DFT results

HSE run on RbSb4F13 (P1) finished: calculated direct gap Eg^dir = 5.74 eV
HSEsol run on hexagonal YHS (P63/mmc, no. 194) finished: calculated direct gap Eg^dir = 2.70 eV, mass density = 4.62 g cm⁻³, energy relative to competing phases = 13 meV atom⁻¹
HSEsol run on SrZn2P2 (P-3m1) finished: calculated direct gap Eg^dir = 1.74 eV, mass density = 4.64 g cm⁻³, energy relative to competing phases = -103 meV atom⁻¹; vs expt.: smallest direct gap 1.89 eV (powder, diffuse reflectance)
HSE run on tetragonal Bi2CuO2Br3 (P4/nmm, no. 129) finished: calculated direct gap Eg^dir = 1.84 eV, calculated energy gap including spin-orbit interaction = 1.45 eV
HSE run on monoclinic LuScCm2O6 (C2/m, no. 12) finished: calculated direct gap Eg^dir = 3.92 eV
HSE06+D3 run on orthorhombic NbVO4 (P212121, no. 19) finished: calculated direct gap Eg^dir = 1.85 eV, mass density = 5.13 g cm⁻³
HSE run on Ag2PbHg2O4 (P4/nbm) finished: calculated direct gap Eg^dir = 2.17 eV
HSE run on monoclinic SrLu2SnO6 (P21, no. 4) finished: calculated direct gap Eg^dir = 5.57 eV